DFT results

Crystal & Symmetry & experiment & Theory & B$_{0}$ [GPa] \\
\hline
PtRhCo$_{2}$ & R$\bar{3}$m & - & MACE-MPA-0 (machine-learned potential) & 228 \\
Se & P3$_{1}$21 & bulk modulus = 9.1 GPa (hexagonal, 298 K) & PBE+D3 & 20 \\
Al2AsP & R3m & - & PBEsol & 79 \\
In$_{3}$Ga$_{2}$AlP$_{6}$ & Cm & - & PET-MAD-S 1.6 (machine-learned potential) & 72 \\
Hf$_{3}$W$_{3}$Al$_{2}$C$_{4}$ & P3m1 & - & SevenNet-l3i5 (machine-learned potential) & 169 \\
NbSi$_{3}$CGe$_{3}$ & R3m & - & GFN1-xTB (tight binding) & 44 \\
AuCuSnBi & P3m1 & - & PET-MAD-S 1.6 (machine-learned potential) & 82 \\
TaGe & I41md & - & PBE & 158 \\
Cr$_{6}$SiAs & Pm$\bar{3}$ & - & MACE-MPA-0 (machine-learned potential) & 223 \\
Sc$_{2}$InAlO$_{6}$ & P$\bar{6}$m2 & - & SevenNet-l3i5+D3(BJ) (machine-learned potential) & 175 \\
WSiAs & P4/nmm & - & PBEsol & 186 \\
InAs & Immm & InAs (F-43m): bulk modulus = 58 GPa (300 K) & r2SCAN & 71 \\
Pb$_{5}$STe$_{4}$ & C2/m & - & MACE-MPA-0 (machine-learned potential) & 39 \\
BaSrRu$_{2}$O$_{6}$ & Fm$\bar{3}$m & - & MACE-MPA-0 (machine-learned potential) & 165 \\
InGa$_{2}$As$_{2}$Bi & P3m1 & - & PET-OMat-S (machine-learned potential) & 42 \\
ZrSiSe & P4/nmm & bulk modulus = 80 GPa (tetragonal P4/nmm, 298 K, Birch-Murnaghan fit, B0' = 16, high-pressure synchrotron XRD) & PBE & 78 \\
GdGa$_{2}$AlO$_{6}$ & Cm & - & MACE-MPA-0 (machine-learned potential) & 128 \\
Sn$_{5}$GeSi$_{4}$ & Imm2 & - & LDA & 63 \\
Ba$_{3}$Ru$_{2}$O$_{7}$ & I4/mmm & - & MACE-MPA-0 (machine-learned potential) & 112 \\
PtPdSi$_{2}$ & P4/mmm & - & PET-OMat-S (machine-learned potential) & 172 \\
Y$_{2}$Sc$_{3}$AlN$_{6}$ & Cm & - & MACE-MPA-0+D3(BJ) (machine-learned potential) & 164 \\
Ca$_{3}$GeS & Pnma & - & MACE-MPA-0 (machine-learned potential) & 40 \\
Y$_{2}$O$_{3}$ & P$\bar{4}$m2 & Y2O3 (Ia-3): bulk modulus = 146 GPa (powder, equation of state) & SevenNet-l3i5 (machine-learned potential) & 116 \\
MoFeB2 & Pmc21 & - & MACE-MPA-0 (machine-learned potential) & 252 \\